CsCl-type MgPd in Pm-3m, +2% uniaxial strain along [001] by LAK => volume 16 Å3/atom; vs observed: unstrained MgPd (Pm-3m): volume = 15.78 Å³/atom (diffraction)
KAlMo2O8 in P-3m1, +2.4% equibiaxial strain in (0001) by GGA-PBE => E_strain 8.932 meV atom⁻¹, half-trace of the in-plane stress tensor (compression negative) 3.701 GPa
MoRe2Se4 in P1 by GGA-PBEsol => volume 21 Å3/atom
InBAsP in Pmn21, -0.8% biaxial strain in the (001) plane by GGA-PBEsol => E_strain 1.236 meV atom⁻¹, half-trace of the in-plane stress tensor (compression negative) -1.286 GPa
MgVAsO6 in Cm, [001] axis strained uniaxially by -0.75% by r²SCAN => calculated min. direct gap 2.550 eV
Sr3V2TlO8 in Aem2 by PBE+U => volume 14 Å3/atom
InBP2 in R3m, +2.4% biaxial strain in the (0001) plane by PET-MAD-S 1.6 (machine-learned potential) => volume 19 Å3/atom
Li6CdCl8 in Fm-3m, constrained to the Li6MgCl8 lattice by GGA-PBE => calculated min. direct gap 4.275 eV